Computed values

chalcopyrite ZnSiN2, -1.2% biaxial strain in the (001) plane / r²SCAN / isotropic average of the lattice thermal conductivity tensor at 300 K: 61.45 W/m-K / κ_lat ⊥ c at 300 K: 60.12 W/m-K / κph ∥ c at 300 K: 64.09 W/m-K / orientation-averaged phonon thermal conductivity at 300 K for isotopically pure material: 65.09 W/m-K
wurtzite GaN (space group P63mc) / r²SCAN / isotropic average of the lattice thermal conductivity tensor at 300 K: 236.5 W/m-K / κ_lat ⊥ c at 300 K: 237.1 W/m-K / orientation-averaged phonon thermal conductivity at 300 K for isotopically pure material: 324.5 W/m-K; vs measured: thermal conductivity 2.2 W/(cm K), or 220 W/(m K) (n-type), thermal conductivity 2 W/(cm K) (single crystal, 1e+18 carriers per cm³, in the basal plane, 298 K, n-type, laser flash)
HgTe (space group F-43m), +1.5% biaxial strain in the (110) plane / r²SCAN (remark: doubtful: two programs disagree under PBEsol) / isotropic average of the lattice thermal conductivity tensor at 300 K: 1.356 W/m-K / orientation-averaged phonon thermal conductivity at 300 K for isotopically pure material: 1.358 W/m-K; vs measured: unstrained HgTe (sphalerite, F-43m): thermal conductivity 2 W/(m K) (300 K)
potassium zinc antimonide (KZnSb) (space group P6_3/mmc) / PET-MAD-S 1.6 (machine-learned potential) / isotropic average of the lattice thermal conductivity tensor at 300 K: 3.667 W/m-K / κ_lat ⊥ c at 300 K: 4.905 W/m-K / κph ∥ c at 300 K: 1.190 W/m-K / orientation-averaged phonon thermal conductivity at 300 K for isotopically pure material: 3.760 W/m-K
In2Ga2PAs3 (space group R3m) / PET-OMat-S (machine-learned potential) / isotropic average of the lattice thermal conductivity tensor at 300 K: 12.95 W/m-K / κ_lat ⊥ c at 300 K: 13.80 W/m-K / orientation-averaged phonon thermal conductivity at 300 K for isotopically pure material: 13.02 W/m-K
Ga3As2Sb (space group P3m1) / PET-OMat-S (machine-learned potential) / isotropic average of the lattice thermal conductivity tensor at 300 K: 16.09 W/m-K / κ_lat ⊥ c at 300 K: 17.39 W/m-K / κph ∥ c at 300 K: 13.48 W/m-K / orientation-averaged phonon thermal conductivity at 300 K for isotopically pure material: 16.37 W/m-K
magnesium zinc oxide (Mg2ZnO3) (space group I4/mmm), at 16 GPa / r²SCAN / isotropic average of the lattice thermal conductivity tensor at 300 K: 39.79 W/m-K / κ_lat ⊥ c at 300 K: 45.19 W/m-K / orientation-averaged phonon thermal conductivity at 300 K for isotopically pure material: 42.18 W/m-K
half-Heusler ZrCoBi, +2% uniaxial strain along [110] / PET-MAD-S 1.6 (machine-learned potential) / isotropic average of the lattice thermal conductivity tensor at 300 K: 14.38 W/m-K / orientation-averaged phonon thermal conductivity at 300 K for isotopically pure material: 14.62 W/m-K; vs measured: unstrained ZrCoBi (F-43m): thermal conductivity 9 W/(m K) (polycrystal, 295 K, less the electrons' part)